Simulation summary

r²SCAN gives the (11-20) surface of TiIr2RhAl4 in R-3m (4.3 Å film) (remark: not the ground state) a largest spin moment on one atom of 0.000 μB. PBEsol gives the (10-10) KFeMo2O8 surface in P-3m1, No. 164 (14.8 Å film) (remark: doubtful: two programs disagree under PBEsol) a largest spin moment on one atom of 3.874 μB. PBEsol gives the (100) Ca4FeO5 surface in I4/m, No. 87 (3.7 Å film) a largest spin moment on one atom of 3.350 μB. rev-vdW-DF2 predicts that a sheet of MnBr2 in P63mc (2 layers) has a largest spin moment on one atom of 4.405 μB, a magnetocrystalline anisotropy (positive for an easy axis) of 0.016 meV/atom, a magnetocrystalline anisotropy per area of the film (positive for an easy axis) of 0.122 mJ/m² and an orbital moment of the most magnetic element of 0.011 μB. HSE06 gives the (100) surface of BaSr2RhO5 in Immm (7.6 Å film) a largest spin moment on one atom of 0.605 μB. SCAN+rVV10 predicts that FeAsO4 (iron(III) arsenate) in C2, No. 5 has a largest spin moment on one atom of 4.056 μB. Experimentally, FeAsO4 (P21/c) has an ordered moment of 4.01 μB (for Fe, 4.2 K, time-of-flight neutron powder diffraction). SOGGA gives Li2CoGeS4 in Pc, No. 7 a largest spin moment on one atom of 2.221 μB. r²SCAN gives a substitutional lutetium impurity at the strontium site (Lu_Sr) in SrWO4 (strontium tungsten oxide) in C2/c, No. 15 (1 in 4) (remark: doubtful: differences from other cells or methods may come from unequal k-meshes, smearings or other settings) a largest spin moment on one atom of 0.370 μB. r²SCAN gives CsRbMgCrH6 in P3m1, No. 156 (remark: doubtful: two programs disagree under PBEsol) a largest spin moment on one atom of 1.581 μB. rVV10+U gives Mg3MnO4 in Cmmm, No. 65 a largest spin moment on one atom of 4.619 μB. r²SCAN predicts that a substitutional chromium impurity at the copper site (Cr_Cu) in anti-ReO3 tricopper nitride (8.33% Cr) (remark: doubtful: differences from other cells or methods may come from unequal k-meshes, smearings or other settings) has a largest spin moment on one atom of 3.360 μB. r²SCAN predicts that the (100) surface of Cs2CuMnCl6 in I4/mmm (3.6 Å film) has a largest spin moment on one atom of 3.741 μB. LDA gives La3MnGaS7 in P63, No. 173 (remark: not the ground state) a largest spin moment on one atom of 4.536 μB. DD-RSH-CAM gives Mo substituting for Ta in Ba3MgTa2O9 in P-3m1 (1 in 6) (remark: doubtful: differences from other cells or methods may come from unequal k-meshes, smearings or other settings) a largest spin moment on one atom of 0.594 μB. PBEsol predicts that the (11-20) surface of NaGdSe2 in R-3m (6.2 Å film) has a largest spin moment on one atom of 6.932 μB. HSE06 predicts that AgSnCrSe3 in Cmcm has a largest spin moment on one atom of 3.139 μB.